Simulation summary

[rev-vdW-DF2] Pt in Fm-3m: D(E) averaged from about 0.4 eV below to about 0.4 eV above EF = 1.540 states/eV per atom
[DFT-r2SCAN] cubic BaZn3P3 in Pm-3n: lattice parameter a = 6.692 angstrom
[DFT-r2SCAN] trigonal Rb3K3Cd6AsP5 in P31m: ΔEf = -0.5 eV/atom
[BEEF-vdW] cubic PdNiSb in F-43m, Pb_Sb, sublattice concentration 1/8: substitution energy E_sub = 0.8 eV
[DFT-HSE06] HfTaNbWC4 in Cm: D(E) averaged from about 0.4 eV below to about 0.4 eV above EF = 0.252 states/eV per atom, ΔH_mix relative to HfNb2WC4 (Cm) and HfTa2WC4 (Cm) = -1.571 meV per atom
[DFT-PBEsol] FePt2Ni in P4/mmm, Cu substituting for Fe, 1 in 8: substitution energy E_sub = 0.0 eV
[LDA+U] tetragonal TmMn2Ge2 in I4/mmm: D(E) averaged from about 0.2 eV below to about 0.2 eV above EF = 1.155 states/eV per atom, electron spin polarization in an energy window around EF = -49.86 %, maximum atom-resolved spin moment = 1.865 Bohr magnetons; vs lab value: ordered moment = 6.63 μB (polycrystal, for Tm, 2 K, neutron powder diffraction)
[BEEF-vdW] trigonal Sn7Ge6Si3 in P3m1, Sb_Sn (site 5 of 7), sublattice concentration 1/21: D(E) averaged from about 0.4 eV below to about 0.4 eV above EF = 0.203 states/eV per atom
[DFT-PBEsol] monoclinic Au8Ga2Sb in C2/m: lattice parameter a = 16.16 angstrom, lattice parameter b = 3.835 angstrom, c = 6.550 angstrom, calculated density = 15.60 g/cm3, mean nearest-neighbour (NN) spacing = 2.710 angstrom, conventional unit-cell parameter β = 105.5 deg
[DFT-HSE06] orthorhombic In2Al3Sb5 in Imm2: computed Eg = 1.3 eV
[TASK] Hf3Zr3FeBi2 in P-62m, Ta substituting for Zr, 11.1% Ta: D(E) averaged from about 0.4 eV below to about 0.4 eV above EF = 0.640 states/eV per atom
[r2SCAN+SOC] pyrochlore Y2Ir2O7, Sb_Ir, sublattice concentration 1/8: D(E) averaged from about 0.4 eV below to about 0.4 eV above EF = 0.336 states/eV per atom
[PET-MAD-S 1.6 (machine-learned potential)] tetragonal Pb3Sn2S3Se2(110) surface in I4mm, 8.9 Å slab: surface energy σ = 0.3 J m⁻²
[DFT-HSE06] orthorhombic URuB4(010) surface in Cmmm, 4.7 Å slab: D(E) averaged from about 0.2 eV below to about 0.2 eV above EF = 0.355 states/eV per atom
[HSEsol] Ti2TaNbC2 in P3m1, Hf substituting for Ta (site 1 of 2), 25% Hf: D(E) averaged from about 0.4 eV below to about 0.4 eV above EF = 0.554 states/eV per atom
[PET-OMat-S (machine-learned potential)] Ti4Co4Cu4Ga2AlIn in I-42m: cell volume per atom = 13 Å³/atom